Task: estimate the r2SCAN result for RbNaAsH (space group P3m1).
Answer: heat of formation -0.45 eV per atom

Task: estimate the LDA result for HfMo2PtS8 (space group C2/m) (remark: doubtful: it includes the strain energy of another functional's geometry).
Answer: heat of formation -0.89 eV per atom

Q: What does r2SCAN give for HfPd₂Ag (space group P4/mmm, #123)?
A: The heat of formation is -0.43 eV per atom.

Task: estimate the SevenNet-l3i5 (machine-learned potential) result for InGa₂Ge (space group Pmmm, #47).
Answer: heat of formation 0.11 eV per atom

Q: What does r2SCAN give for CaZnSn (space group C2/m, #12)?
A: The heat of formation is -0.51 eV per atom.

Q: What does vdW-DF-cx give for Sc₂Mg (space group Cmcm, #63)?
A: The heat of formation is -0.03 eV per atom.

Task: estimate the r2SCAN result for Zn₄STe₃ (space group P3m1, #156).
Answer: heat of formation -0.61 eV per atom

Q: What does r2SCAN give for LaGa₂ (space group P6/mmm, #191)?
A: The heat of formation is -0.82 eV per atom.
In the lab, it shows a formation enthalpy of -208 kJ/mol (give or take 0.025, by direct synthesis calorimetry).